Calculated properties

Compound; Space group; System; Theory; Remark; Result; experiment
BiSbSeTe2; R3m; sheet, 1 layer; PBE+D3(BJ); -; average electron effective mass 0.10 mₑ; -
beta-NaFeO2-type lithium indium selenide; -; (010) face, 4.2 Å film; PBEsol+D3(BJ); -; electron affinity (EA) 3.91 eV; -
sodium hydroxide; Pbcm; Cd_Na, 1 in 8; r2SCAN; doubtful: it includes the strain energy of another functional's geometry; substitutional energy 3.34 eV; -
PtPd₂Bi₃; R3̄c; (112̄0) face, 3.7 Å film; PBE; doubtful: it includes the strain energy of another functional's geometry; surface energy per unit area 0.58 J/m^2; -
HfSSe; Cm; -; PBE+D3(BJ); -; average spacing between adjacent layers 5.962 Å; -
CoAlO3; R-3; (10-11) surface, 7.9 Å film; PBEsol; -; "mean nearest-neighbour (NN) spacing 1.816 Å; extent of the slab's atomic coordinates along the surface normal 7.582 Å"; -
Sc₃AlIn₂N₆; Cm; O_N (next to 1 Al, 4 In and 1 Sc), 8.33% O; r2SCAN; -; "cell length a 16.48 Å; cell parameter along the b axis 3.180 Å; unit-cell parameter c 5.522 Å; average distance from the dopant site to its 6 nearest neighbors 2.316 Å; relative change in volume per atom -0.030 %"; -
AgCu4Al5; Cm; -; SevenNet-0 (machine-learned potential); without LO-TO splitting; highest optical phonon frequency at Γ 353 1/cm; -
CuAlSiSe4; C2; Ag substituting for Cu, 1 in 6; r2SCAN; -; substitutional energy 0.37 eV; -
Pb₃SnTe₃S; P4/mmm; -; MACE-MPA-0 (machine-learned potential); -; formation energy -0.37 eV atom⁻¹; -
PdPtSTe; R3m; 2D sheet, 1 layer; rev-vdW-DF2; -; cleaving energy 0.71 J/m^2; -
GaAlGeO₅; Pc; -; PBEsol; -; computed energy band gap 2.75 eV; -
ScCu₂AlO₄; P2/m; neutral v_Sc, 32-atom cell; PBE; -; "avg. 1NN radial relaxation around the defect (+ outward, − inward) 0.162 Å; maximum atomic displacement in the host lattice 0.222 Å"; -
indium; -; thin (0001)-oriented layer, about 8 Å thick, with Ge for the outermost In; PBE; -; DOS within ~0.2 eV of EF 0.675 states/eV per atom; -
CaCu₅; P6/mmm; neutral v_Ca, 36-atom cell, Cu-rich; PBEsol; -; E_f 2.09 eV; -
AgCu5Sn2; Pmm2; In substituting for Ag, 1 in 4; PBEsol; doubtful; substitutional energy 0.44 eV; -
orthorhombic platinum silicide; -; (100) face, 11.1 Å film; PW91; -; computed energy band gap 0.00 eV; bulk PtSi (B31, Pnma): band gap 0 eV (a metal, no gap)
pyrite-type platinum dibismuthide; Pa3̄; (001) face, 10.1 Å film; PBEsol; -; DOS within ~0.2 eV of EF 0.435 states/eV per atom; -
NaInTe₂; I4/mcm; -; PBEsol; -; mean atomic volume 30.1 Å^3/atom; volume 31.53 Å³/atom (diffraction)
Zn₂HgSeTe₂; P3m1; neutral v_Zn (next to 3 Se and 1 Te), 24-atom cell, from the pure elements; PET-MAD-S 1.6 (machine-learned potential); -; E_f 2.24 eV; -
HZO; Pmmn; (010) face, 3.6 Å film; SevenNet-0 (machine-learned potential); -; surface energy per unit area 0.85 J/m^2; -
ZrSnSe₄; P2/m; I_Se (next to 2 Sn and 1 Zr), 1 in 16; LDA; doubtful: it includes the strain energy of another functional's geometry; substitutional energy -0.87 eV; -
NaNCO; R3m; (11-20) surface, 8.6 Å film; PBEsol; -; valence band maximum below the vacuum level 6.13 eV; -
K3GaO3; C2/m; Rb substituting for K (6-fold site), 1 in 12; PBE; doubtful: it includes the strain energy of another functional's geometry; substitutional energy 0.27 eV; -
IrPtSi₂; Pmn2₁; (100) face, 7.1 Å film; PBEsol; -; work function Φ 4.95 eV; -
antifluorite Na2Se; Fm-3m; (110) surface, 4.8 Å film; HSE06@PBE; -; valence band maximum below the vacuum level 5.00 eV; -
InAl₅N₆; P3m1; C_N (site 4 of 6), 16.7% C; HSE06; doubtful; "net spin magnetic moment per cell 0.122 Bohr magnetons; max. atomic spin moment ms 0.070 Bohr magnetons"; -
rhombohedral tungsten disulphide; -; 2D sheet, 1 layer; rev-vdW-DF2; -; electron affinity (EA) 4.01 eV; -
niobium(V) oxide; Pmmn; (010) face, 19.3 Å film; PBEsol; -; electron affinity (EA) 4.69 eV; Nb2O5 (phase not stated): electron affinity 4.25 eV
α-Ta2C; P-3m1; (11-20) surface, 7.7 Å film; PBE; -; DOS within ~0.2 eV of EF 0.622 states/eV per atom; -
In₂AsSb; P3m1; (112̄0) face, 4.4 Å film; LDA; doubtful: it includes the strain energy of another functional's geometry; surface energy per unit area 0.45 J/m^2; -
SrHfBi₂Sb₄; P4/mmm; -; LDA; -; DOS within ~0.4 eV of EF 0.600 states/eV per atom; -